Simulation summary

| Compound | Symmetry | System | lab value | Method | Remark | Mean atomic volume [Å3/atom] |
|---|---|---|---|---|---|---|
| A15 PtV<sub>3</sub> | Pm-3n, #223 | - | volume = 13.89 Å³/atom (diffraction) | PET-OMat-S (machine-learned potential) | - | 14 |
| cubic GeTe | Fm-3m | - | volume = 27.27 Å³/atom (diffraction) | DFT-r2SCAN | - | 27 |
| ordered Hf<sub>0.5</sub>Ti<sub>0.5</sub>SSe | P-3m1, #164 | - | - | rev-vdW-DF2 | - | 22 |
| RhCo7 | P-6m2 | +1.2% biaxial strain in the (11-20) plane | - | DFT-PBEsol | - | 11 |
| ordered Ni<sub>5</sub>Sn<sub>0.5</sub>Si<sub>0.5</sub>Se<sub>2</sub> | Cmmm, #65 | -0.8% uniaxial strain along [001] | - | rev-vdW-DF2 | - | 15 |
| vanadium selenide (V<sub>5</sub>Se<sub>2</sub>) | I4/mmm, #139 | - | - | rVV10 | - | 16 |
| MgLi4P2 | P42/mnm | - | - | DFT-r2SCAN | - | 15 |
| Cu4P6N12O | I-43m | - | - | DFT-r2SCAN | - | 11 |
| AgCu<sub>4</sub>Ga<sub>2</sub>LiS<sub>8</sub> | Amm2, #38 | at 15 GPa | - | optPBE-vdW | - | 17 |
| r-BS | R-3m | - | - | r2SCAN+rVV10 | - | 14 |
| molybdenum ruthenium silicide (MoRuSi) | P-6m2, #187 | - | - | DFT-HSE06 | - | 14 |
| Mg-Pt-Ni-In compound MgPtNiIn | F-43m, #216 | - | - | DFT-r2SCAN | - | 16 |
| chalcopyrite CdGeP<sub>2</sub> | I-42d, #122 | - | volume = 22.15 Å³/atom (diffraction) | CHGNet 0.3.0 (machine-learned potential) | - | 23 |
| lead telluride (PbTe) | Pm-3m, #221 | at 1.5 GPa | PbTe (Fm-3m) at ambient pressure: volume = 33.90 Å³/atom (diffraction) | DFT-HSE06 | - | 30 |
| Lu2TeS | R-3m | - | - | PET-OMat-S (machine-learned potential) | - | 23 |
| Zr2Mo2CrC5 | R3m | -2% uniaxial strain along [0001] | - | DFT-r2SCAN | - | 11 |
| Ta2MoO8 | Cmm2 | +1.6% biaxial strain in the (100) plane | - | SevenNet-l3i5 (machine-learned potential) | - | 15 |
| CdIn4P4S | R3m | - | - | DFT-r2SCAN | - | 26 |
| Zn2Pd6B | Fm-3m | - | - | DFT-PBEsol | - | 14 |
| Co2Cu2Ni | P-1 | P-1 order with 50% unlike pairs | - | DFT-PBEsol | - | 11 |
| Ir-Co-Al compound Ir<sub>5</sub>CoAl<sub>4</sub> | P4/mmm, #123 | - | - | DFT-r2SCAN | doubtful: the cell isn't fully relaxed | 13 |
| SbSe<sub>4</sub>Te | C2/c, #15 | +0.75% biaxial strain in the (001) plane | - | r2SCAN+D3(BJ) | - | 27 |
| C<sub>6</sub>H<sub>2</sub>B<sub>2</sub>Cl<sub>2</sub>O<sub>4</sub> | P-1, #2 | at 4 GPa | C6H2B2Cl2O4 (P-1) at ambient pressure: volume = 13.04 Å³/atom (100 K, diffraction) | r2SCAN+D3(BJ) | - | 11 |
| Ag<sub>2</sub>AsCuSe<sub>4</sub> | C2, #5 | - | - | PET-MAD-S 1.6 (machine-learned potential) | - | 24 |